How well do first-principles methods describe CaPbF6 (Fm-3m)?

Lattice constant a
- calculated, DFT (r2SCAN): 8.622 Å
- measured: 8.476 Å (diffraction)